DFT results

optB88-vdW predicts that orthorhombic SiS2 (silicon disulfide) (Pnnm, #58) (remark: without LO-TO splitting) has a highest Γ-point phonon frequency of 516 cm^-1. When SiS2 (bulk chain structure of edge-sharing tetrahedra, Ibam) is measured, the highest zone-centre phonon is 630 cm⁻¹ (Raman).

DFT (PBEsol) gives monoclinic MgPb2SnTe4 (P2/m, #10) (remark: without LO-TO splitting) a highest Γ-point phonon frequency of 166 cm^-1.

hybrid DFT (HSE06) gives L12 HfPt3 (biaxial ε∥ = -1.5%, (001) plane) (remark: without LO-TO splitting) a highest Γ-point phonon frequency of 177 cm^-1.

hybrid DFT (HSE06) predicts that orthorhombic La2AuGe (Amm2, #38) (remark: without LO-TO splitting) has a highest Γ-point phonon frequency of 147 cm^-1.